Ga$_{2}$Te$_{2}$S in Cc by PBEsol -> average electronic part of the relative permittivity 8.087, directionally averaged long-wavelength refractive index 2.844
CdI2-type SiS2 in P-3m1, +1% uniaxial strain along [11-20] by rev-vdW-DF2 -> strain-induced change in total energy 0.994 meV/atom, σ (uniaxial, tension positive) 1.810 GPa
NbMnTe$_{4}$ in P2/m, constrained to the IrMnTe$_{4}$ lattice by HSE06 -> electronic density of states near the Fermi level (within about 0.2 eV) 0.311 states/eV per atom, spin polarization P close to the Fermi level 65.34 %, largest local magnetic moment (spin contribution) 4.111 Bohr magnetons
Sr$_{4}$CdS$_{5}$ in I4/mmm by r2SCAN+D4 -> directional harmonic mean hole mass ⟨1/m$_{h}$*⟩⁻¹ 0.703 m_0
anatase TiO$_{2}$ in I4$_{1}$/amd, shear strain of +3% between the [100] and [001] directions by LDA+U -> theoretical E$_{g}$ (direct) 2.772 eV; vs measured: unstrained TiO2 (anatase, I41/amd): smallest direct gap 3.5 eV
antiperovskite La3InO in Pm-3m by HSE06 -> lowest zone-center optical phonon frequency (negative if imaginary) 86.71 cm^-1
WRu$_{2}$Ni in P4/mmm, uniaxially strained by -1% along [001] by HSE06 (remark: without LO-TO splitting) -> top zone-centre optical mode 256 cm^-1
Gadox (Gd$_{2}$O$_{2}$S) by WC -> theoretical band gap 1.96 eV; vs measured: optical gap 4.6 eV (roughly, at an unstated temperature)